DFT results

MoP2 in C2/m by LDA => volume 14.2 Å³/atom
RuTiS4 in Cmmm by PBEsol => volume 18.0 Å³/atom
Ti3GeO8 in Cmmm, -2.4% biaxial strain in the (010) plane by MACE-MPA-0 (machine-learned potential) => volume 10.0 Å³/atom
TiNbRu4Al2 in R-3m by PBE => volume 14.5 Å³/atom
GaSn in I-4m2 by PBE => volume 24.0 Å³/atom
Ge-IV, at 2 gigapascals by PBEsol => volume 20.4 Å³/atom; vs measured: Ge (Fd-3m) at ambient pressure: volume 22.64 Å³/atom (298 K, diffraction)
SnGe2Sb2Te6 in R3m by r²SCAN+rVV10 => volume 30.7 Å³/atom
Mg5ZnO6 in P2/m, [001] axis strained uniaxially by -3.6% by PBE => volume 9.5 Å³/atom